| formula | space group | functional | ΔE_f [eV/atom] | expt. |
|---|---|---|---|---|
| Zn3P2S8 | P-4n2 | r2SCANh | -0.61 | - |
| O'3-sodium nickel oxide | C2/m | PBE+U | -1.25 | - |
| NdB6 | Pm-3m | BLYP | -0.47 | formation enthalpy = -327 kJ/mol (at 298 K) |
| rock-salt lanthanum phosphide | Fm-3m | HSE06+D3 | -1.82 | formation enthalpy = -72.2 kcal/mol (NaCl type) |